Calculated properties

ordered CdSe<sub>0.5</sub>S<sub>0.5</sub> (R3m); PBE; mean atomic volume 27.9 Å3/atom
zinc-blende GaSb; PBE; mean atomic volume 30.0 Å3/atom
Cd3ZnS4 (Cm), +2.4% uniaxial strain along [100]; r2SCAN; mean atomic volume 24.0 Å3/atom
ordered TiGe<sub>0.5</sub>Si<sub>1.5</sub> (Aem2); LDA; mean atomic volume 14.1 Å3/atom
Si<sub>8</sub>C<sub>7</sub>Ge (Pm); PBE; mean atomic volume 11.6 Å3/atom
InGa<sub>3</sub>Al<sub>2</sub>As<sub>6</sub> (P3m1), -1% biaxial strain in the (11-20) plane; GFN1-xTB (tight binding); mean atomic volume 23.2 Å3/atom
ordered TiMoSe<sub>0.5</sub>Te<sub>3.5</sub> (P3m1), -2.4% biaxial strain in the (0001) plane; LDA; mean atomic volume 23.7 Å3/atom
rock-salt SnS, -1% biaxial strain in the (001) plane; PBEsol; mean atomic volume 23.1 Å3/atom [observed: unstrained SnS (Fm-3m): volume = 24.39 Å³/atom (diffraction)]